compound  symmetry  functional  remark  result  experiment
triclinic Cu1 O5 Te1 Ti1  P-1, triclinic  r²SCAN+rVV10  -  site magnetic moment (max.) 0.68 μ_B; magnetic polarization J 0.00 T; energy gain of the FM state over the most stable alternative spin configuration -1 meV per magnetic atom  -
MAX-phase Mn2GaC  -  r2SCAN  -  site magnetic moment (max.) 2.38 μ_B; magnetic polarization J 0.00 T; absolute value of the spin polarization at EF 0.00 %; energy gain of the FM state over the most stable alternative spin configuration -21 meV per magnetic atom  Mn2GaC (P63/mmc): ordered moment = 1.51 μB (film, 150 nm, for Mn, 300 K, neutron diffraction)
monoclinic Bi2 Co1 O5  C2/m, monoclinic  r²SCAN+U+rVV10  the magnetic order is undecided  site magnetic moment (max.) 1.43 μ_B; magnetic polarization J 0.19 T; absolute value of the spin polarization at EF 18 %; energy gain of the FM state over the most stable alternative spin configuration 3 meV per magnetic atom  -
monoclinic Ba1 F6 Sr1 Ti1  P2_1/m, monoclinic  r²SCAN+U  -  site magnetic moment (max.) 1.37 μ_B; magnetic polarization J 0.00 T; energy gain of the FM state over the most stable alternative spin configuration -2 meV per magnetic atom  -
monoclinic Fe1 O6 Sc2 Y1  Pc, monoclinic  r²SCAN+U  -  site magnetic moment (max.) 3.91 μ_B; magnetic polarization J 0.00 T; energy gain of the FM state over the most stable alternative spin configuration -180 meV per magnetic atom  -
monoclinic Co2 O7 V2  C2/c, monoclinic  r²SCAN+U  -  site magnetic moment (max.) 2.53 μ_B; magnetic polarization J 0.00 T; energy gain of the FM state over the most stable alternative spin configuration -3.5 meV per magnetic atom  -
orthorhombic Cu1 Mn2 O5 Sr1  Pbcn, orthorhombic  r²SCAN+U  -  site magnetic moment (max.) 3.35 μ_B; magnetic polarization J 0.80 T; energy gain of the FM state over the most stable alternative spin configuration -49 meV per magnetic atom  -
rhombohedral O5 Sr3 Ta1  R-3, rhombohedral  r2SCAN  -  site magnetic moment (max.) 0.03 μ_B  -